Calculations on InB2As2Sb in Imm2 with HSE06 yield a DOS within ~0.2 eV of EF of 0.181 states/eV per atom.
With PET-OMAD-S (machine-learned potential), we obtain for Sc₃B₄ in Immm an atomic volume of 12 A^3/atom.
With HSE06, we obtain for Ca3Ti2O7 in I4/mmm a crystallographic density Dx of 3.796 g/cm^3, an average nearest-neighbor distance ⟨dNN⟩ of 2.044 Å, a lattice parameter along the a axis of 3.838 Å, a cell parameter along the c axis of 19.48 Å and a mean first-shell distance ⟨R⟩ for the Ca site of 2.645 Å. In experiments on Ca3Ti2O7 (Cmc21), the density is 3.75 g/cm³ (annealed at 1200 C).
With SevenNet-0 (machine-learned potential), we obtain for BaHgF₄ in P4/mmm (remark: without LO-TO splitting) a highest-frequency Γ mode without LO–TO splitting of 346 cm-1.
Calculations on Mo₄N₃ in Cmmm with PBEsol yield a DOS within ~0.2 eV of EF of 0.517 states/eV per atom, a Voigt–Reuss–Hill shear modulus of 160.3 GPa, an aggregate Young's modulus Y (VRH) of 417.9 GPa, an isotropic Poisson ratio (VRH) of 0.304, an isotropic aggregate VP of 7.755 km/s and an isotropic aggregate VS of 4.117 km/s.
With r2SCAN, we obtain for CsKScBiTe₄ in P2/m a direction-averaged hole mass mh (harmonic mean) of 0.787 m0, a Γ-point frequency of the computational cell's topmost phonon branch of 203.7 cm-1 and a formation energy referenced to the P2/m phases of K₂ScBiTe₄ and Cs₂ScBiTe₄ of 2.944 meV per atom.
With HSEsol, we obtain for β-MoB (biaxially strained by +2.4% in the (100) plane) an atomic volume of 10 A^3/atom. Experiment gives unstrained MoB (I41/amd) a volume of 10.23 Å³/atom (diffraction).
With r2SCAN, we obtain for Sr₂P₂O₇ in C2/m (applied [001]–[010] shear of +2.25%) a strain energy of 0.709 meV per atom and a τ_shear of 0.689 GPa.
Calculations on ZnAl₂Se₄ in I4̄2m with WC (remark: doubtful: it includes the strain energy of another functional's geometry) yield a total energy with respect to the P4̄2m structure of -0.18 meV per atom.
With PBEsol, we obtain for Al₂TeSe₄ in I4/m (P = 1.5 GPa) (remark: without LO-TO splitting) a highest-frequency Γ mode without LO–TO splitting of 408 cm-1.
With GW (G₀W₀@HSE06), we obtain for BaMoSe₄ in I4₁/a a calculated E_gap of 1.8 eV.
With AM05, we obtain for Sr₂GeO₄ in P2₁/m a formation enthalpy of -2.5 eV/atom.
Calculations on Cs₂PbI₄ in C2/m with r2SCAN+SOC yield an electron effective mass m* of 0.59 m0.
With HSE06, we obtain for Cr₂Ta₂C₃ in C2/m ((010) biaxial strain, ε∥ = +3%, ε⊥ = 0) a calculated E_gap of 0.0 eV.
Calculations on Al₅GaSn in P4/mmm (same cell size and shape as Mg₅GaSn) with r2SCAN yield a DOS within ~0.2 eV of EF of 0.436 states/eV per atom.
With vdW-DF3-opt2, we obtain for VFe₄AlSi₂ in R3̄m an atomic volume of 11 A^3/atom.
With PET-MAD-S 1.6 (machine-learned potential), we obtain for ordered Cs₀.₄Li₀.₆I in C2/m (P = 6 GPa) an atomic volume of 30 A^3/atom.
Calculations on Pt₂CuIn in Fm3̄m with PET-MAD-S 1.6 (machine-learned potential) yield a lowest optical phonon frequency at Γ (imaginary shown as negative) of 91.48 cm-1.
Calculations on CdSnO₂ in I4̄2d with HSE06 yield a formation enthalpy of -0.8 eV/atom.
With LDA, we obtain for Sb₂Se₃ in C2/m a calculated E_gap of 0.0 eV. As measured, Sb2Se3 (Pnma) has a band gap of 1.2 eV (300 K).
Calculations on delafossite RhPdO₂ (under uniaxial strain of -2% in the [112̄0] direction) with OFR2 yield a DOS within ~0.2 eV of EF of 0.157 states/eV per atom, an average Fermi velocity of 5.562 10⁵ m/s, a strain energy of 2.045 meV per atom and a uniaxial stress (+ tensile, − compressive) of -2.833 GPa.
With WC, we obtain for Zr₄RuRh in P4/mmm a DOS within ~0.2 eV of EF of 0.786 states/eV per atom.
With PBEsol, we obtain for LiBiF₄ in I4₁/amd a calculated E_gap of 4.6 eV.
Calculations on V₅MoNi₂ in P4̄m2 with PBEsol yield a DOS within ~0.4 eV of EF of 1.314 states/eV per atom, a Voigt–Reuss–Hill shear modulus of 101.5 GPa, an aggregate Young's modulus Y (VRH) of 264.7 GPa, a Γ-point frequency of the computational cell's topmost phonon branch of 314.4 cm-1, a formation energy referenced to the Pm3̄n phases of V₃Ni and Mo₃Ni of 3.191 meV per atom and an isotropic Poisson ratio (VRH) of 0.304.
Calculations on BaAcGaO₄ in I4mm with AM05 (remark: doubtful) yield a birefringence Δn (ne − no) of 0.025.
Calculations on BaSr4N2Te2 in C2/m with r2SCAN yield an average distance from the Te site to its 7 nearest neighbors of 3.490 Å.
With AK13, we obtain for CsCuCdS₂ in Cmme an orientationally averaged electronic relative permittivity εr,∞ of 3.951 and a mean long-wavelength refractive index of 1.988.
Calculations on CoSi₂Al₆ in P6̄2m with LDA yield a DOS within ~0.2 eV of EF of 0.218 states/eV per atom.
Calculations on MoTe₂ in Pnnm with rev-vdW-DF2 yield a DOS within ~0.2 eV of EF of 0.371 states/eV per atom.
Calculations on BaCa₂S₃ in Immm with PBEsol yield a calculated E_gap of 1.8 eV.
Calculations on NbNiGe in P4/nmm with r2SCAN yield a DOS within ~0.2 eV of EF of 0.811 states/eV per atom, a direction-averaged ωp of 3.726 eV, an ωp (basal plane) of 3.044 eV, a c-axis Drude plasma frequency of 4.807 eV, a mean ρ0 × λ over crystal directions of 12.12 10⁻¹⁶ Ω m² and a (ρλ)_ab of 17.52 10⁻¹⁶ Ω m².
Calculations on FeIr4 in I4/m with HSE06 (remark: not the ground state) yield a formation enthalpy of -0.1 eV/atom.